compound & space group & case & method & remark & result & experimental value \\
\hline
Rh(111)-supported Rh$_{3}$Sn overlayer (applied strain −1%, 60 °C, 100 Pa) & - & - & RPBE & counted from water less hydrogen & energy of adsorbed O 1.03 eV & - \\
tetragonal Ba$_{2}$FeTiO$_{6}$ & P4/mmm & - & r2SCAN+U & - & largest atomic moment 3.61 μB; magnetisation 0.37 T; size of the spin polarisation at Fermi level 91 %; lead of parallel spins over the best other order 39 meV per magnetic atom & - \\
MgWO4 & F-43m & - & r2SCAN & - & hole mass in the heaviest direction 3.83 mₑ; holes' distance to the next band at their edge 0.41 eV; electrons' least distance to the next band, among the states near their edge 0.29 eV; holes' least distance to the next band, among the states near their edge 0.00 eV & - \\
thiospinel CuPt$_{2}$S$_{4}$ & - & - & r2SCAN & - & energy of formation -0.40 eV/atom & - \\
CeCo2GeSi & I4mm & - & r2SCAN & - & largest atomic moment 0.88 μB; magnetisation 0.10 T; size of the spin polarisation at Fermi level 5 % & - \\
LiAlTe2 & Pnma & - & r2SCAN+rVV10 & - & net moment 0.00 μB/atom & - \\
rhombohedral BaAg$_{4}$S$_{3}$ & R$\bar{3}$c & - & HSE06 & - & calculated least direct gap 2.13 eV & - \\
CaZnOS & P63mc & - & r2SCAN+rVV10 & - & calculated band gap 3.39 eV & band gap 3.7 eV (experimental value quoted from Sambrook et al. 2007) \\
orthorhombic ordered Ba$_{0.5}$Sr$_{0.5}$Ge(001) surface & Pmmn & - & PBE & - & work function 1.80 eV & - \\
orthorhombic LaPaIr$_{2}$ & Pmmn & - & r2SCAN & - & density 13.76 g/cm³; energy above competing phases 43 meV/atom; cohesive energy 7.06 eV/atom; states at Fermi level 0.72 per eV per atom & - \\
orthorhombic zirconium nitride bromide(001) surface & Pmmn & - & r2SCAN+rVV10 & - & ionization energy 6.70 eV & - \\
orthorhombic La$_{2}$PdAu(001) surface & Amm2 & - & RPBE & - & adsorption energy of N by RPBE -0.91 eV & - \\
rhombohedral Ba$_{5}$Cl$_{2}$F$_{8}$ & R3m & - & r2SCAN & - & net moment 0.00 μB/atom & - \\
monoclinic iridium(III) fluoride & C2/m & - & r2SCAN+rVV10 & - & net moment 0.00 μB/atom & - \\
OsRh6Ir4 & C2/m & - & r2SCAN & - & volume 13.9 Å³/atom & - \\
orthorhombic thallous nitrite & Amm2 & - & r2SCAN+rVV10 & - & energy of formation -0.46 eV/atom & TlNO2 (cubic, Pm-3m): formation enthalpy -142 kJ/mol (298 K) \\
rhombohedral zirconium(I) bromide & R$\bar{3}$m & - & optB86b-vdW & - & energy of formation -1.05 eV/atom & - \\
rhombohedral Tl$_{2}$AlBO$_{4}$ & R3 & - & HSE06 & - & energy of formation -1.89 eV/atom & - \\
pyrite-type PtP2 & Pa-3 & (100) surface & r2SCAN+rVV10 & - & surface energy 1.87 J/m2 & - \\
orthorhombic hafnium disilicide & Pmmn & - & r2SCAN & - & energy of formation -0.53 eV/atom & - \\
HfO2: polar orthorhombic HfO2 with 1 N, 1 Zr and 1 H added, and 1 Hf and 1 O removed, structure f69aa9 & - & - & PBEsol & - & energy from the start -0.34 eV & - \\
orthorhombic ThNH & Pnma & - & HSE06 & - & calculated band gap 3.28 eV & - \\
monoclinic BaAsSe$_{3}$ & P2$_{1}$/c & - & r2SCAN+rVV10 & - & calculated least direct gap 1.47 eV & - \\
C: diamond with 1 S, 2 Si and 1 H added, and 3 C removed, in charge state −1, structure 78d255 & - & - & PBEsol & - & energy from the start -0.92 eV & - \\
CdTe (dopant: P, doping density: 10^18.3/cm³, growth: 1000 °C at anion share 0.2) & - & - & r2SCAN & in holes, at the solubility limit & log10 of the doping limit per cm³ 19.91 & - \\
rock-salt scandium monophosphide & Fm$\bar{3}$m & - & PBE & - & energy of formation -1.52 eV/atom & formation enthalpy -343 kJ/mol (298 K, Knudsen effusion at 1767-2209 K) \\
tetragonal gadolinium nickel borocarbide(001) surface & I4/mmm & - & learned potential, on a structure that it relaxed and DFT didn't & - & adsorption energy of C by a learned potential, which relaxed the structure 1.96 eV & - \\
KInCl2 & Cmcm & - & r2SCAN+rVV10 & - & calculated least direct gap 1.95 eV & - \\
orthorhombic HfSnO$_{4}$ & Pmn2$_{1}$ & gap: HSE06 & the Bethe-Salpeter equation (on r2SCAN's bands) & - & binding energy of the lowest singlet exciton by the Bethe-Salpeter equation 0.312 eV & - \\
1.15 µm of AlGaAs2, doped to 1e15 cm⁻³ & - & - & PBEsol & - & energy above the binaries 4.4 meV per atom & - \\
tetragonal MgV$_{2}$Rh$_{2}$ & I4/mmm & - & PBEsol & - & volume 13.8 Å³/atom & - \\
orthorhombic Ba$_{2}$La$_{7}$In$_{3}$N$_{3}$ & Cmmm & - & PBE & - & density 6.27 g/cm³; energy above competing phases 48 meV/atom; cohesive energy 4.51 eV/atom; states at Fermi level 0.59 per eV per atom & - \\